compound & space group & case & observed & theory & remark & result \\
\hline
SnGeO4 & Cmmm & - & - & HSE03 & - & calculated band gap 2.09 eV \\
LiGa3 & Pm-3m & (111) in-plane biaxial strain of -2.4%, no out-of-plane cell relaxation & - & PBE & - & lowest optical phonon frequency at Γ (imaginary shown as negative) 96.16 cm^-1 \\
InGa2Al2As5 & Imm2 & - & - & PBE & - & cell volume per atom 24.7 Å³/atom \\
ZrAl2Sn & Pmm2 & +2% uniaxial strain along [100] & - & PBE & doubtful & avg. Fermi velocity vF 4.703 10⁵ m/s \\
Pb3SiC2 & P3m1 & - & - & LDA & - & cell volume per atom 20.0 Å³/atom \\
L10 FePd & - & - & ordered moment 3.01 μB (for Fe, extrapolated from room temperature to 0 K, by neutron diffraction) & RPBE & - & density of states within about 0.2 eV of the Fermi energy 0.747 states/eV per atom; avg. Fermi velocity vF 4.484 10⁵ m/s; spin polarization ratio near the Fermi energy -63.69 %; max. atomic spin moment ms 3.049 μ_B \\
CoPdSi2 & P21 & -0.5% biaxial strain in the (001) plane & - & LAK & - & density of states within about 0.2 eV of the Fermi energy 0.411 states/eV per atom \\
VTaNb4C2N4 & Cm & -1% [100] uniaxial strain & - & PBEsol & - & density of states within about 0.4 eV of the Fermi energy 0.464 states/eV per atom; energy difference ΔE with respect to the unstrained lattice 1.670 meV/atom; σ (uniaxial, tension positive) -4.984 GPa \\
GeTa4C4Sn & P3m1 & - & - & LAK & doubtful: it includes the strain energy of another functional's geometry & ΔEf 0.10 eV per atom \\
ZnBeSe2 & R3m & - & - & PBE & - & ΔEf -0.71 eV per atom \\
GeSiO4 & P21 & - & - & PBE & - & cell volume per atom 15.5 Å³/atom \\
ZnMgSn6O8 & - & 2D sheet, both in-plane lattice constants changed by +4% & - & WC & - & harmonic mean of the directional hole effective masses 4.512 m_0 \\
Ti4VCN4 & R3m & - & - & SevenNet-l3i5 (machine-learned potential) & without LO-TO splitting & maximum zone-center phonon frequency (no LO-TO splitting) 605 cm^-1 \\
NbCuO3 & R-3c & - & NbCuO3 (C2/m): band gap 2.0 eV (approximate value) & B3LYP & - & calculated band gap 1.74 eV \\
ZnCd3Te4 & Cm & -3% biaxial strain parallel to (001) & - & GLLB-SC & - & harmonic mean of the directional hole effective masses 0.256 m_0 \\
Co2Pb9Ca & P6/mmm & - & - & PET-OMat-S (machine-learned potential) & - & B0 41 GPa \\
Ta2N & P-31m & - & - & vdW-DF-C09 & - & density of states within about 0.2 eV of the Fermi energy 0.344 states/eV per atom \\
Zn2Ta & P63/mmc & +1% biaxial strain parallel to (0001) & - & PBE & - & strain along the (0001) plane normal -0.632 % \\
NbWMoC3 & P-6m2 & P-6m2 order with 0% unlike pairs & - & PBE & - & ΔEf -0.19 eV per atom \\
Ti2SrSnO6 & Fm-3m & - & - & MACE-MPA-0+D3(BJ) (machine-learned potential) & - & longitudinal acoustic velocity (polycrystalline average) 7.748 km s⁻¹; transverse wave speed cT in a polycrystalline solid 4.316 km s⁻¹; θD from the mean sound velocity 624.0 K \\
AlIn2Cu3O6 & C2/m & +1.5% [001] uniaxial strain & - & PBEsol+D3 & - & energy difference ΔE with respect to the unstrained lattice 0.559 meV/atom; σ (uniaxial, tension positive) 0.903 GPa \\
Sb2PI & P3m1 & - & - & PBE+D3(BJ) & - & cell volume per atom 27.5 Å³/atom \\
CdHgSTe & Pmm2 & - & - & PBE & - & cell volume per atom 31.2 Å³/atom \\
Mn2SeTe & P-4m2 & lattice fixed to that of Cd2SeTe & - & r²SCAN & - & magnetic moment 2.50 μB per atom \\